Calculated properties

tetragonal SrPt₃Ga₄ in #123
functional: r2SCAN
volume per atom: 19.1 A^3/atom

tetragonal Al₂SbBi in #122
functional: r2SCAN
volume per atom: 30.8 A^3/atom

tetragonal MnCo₂Sn in #123
functional: MACE-MPA-0 (machine-learned potential)
volume per atom: 13.5 A^3/atom
lab value: MnCo2Sn (Fm-3m): volume 13.57 Å³/atom (diffraction)

tetragonal ordered Mg₀.₅Zn₀.₅O in #129, under 4 GPa pressure
functional: rMS-RPBEl
volume per atom: 9.7 A^3/atom

monoclinic Mo₂W₂Se₇S in #8, [001] axis strained uniaxially by -0.5%
functional: PET-MAD-S 1.6+D3(BJ) (machine-learned potential)
volume per atom: 20.3 A^3/atom

monoclinic BiTeS in #12
functional: PET-OMAD-S (machine-learned potential)
volume per atom: 29.9 A^3/atom

Au2SiSe3 in Cc
functional: r²SCAN+SOC
volume per atom: 25.0 A^3/atom

orthorhombic WPt₂ in #71, (001) plane strained biaxially by +3%
functional: r2SCAN
volume per atom: 15.8 A^3/atom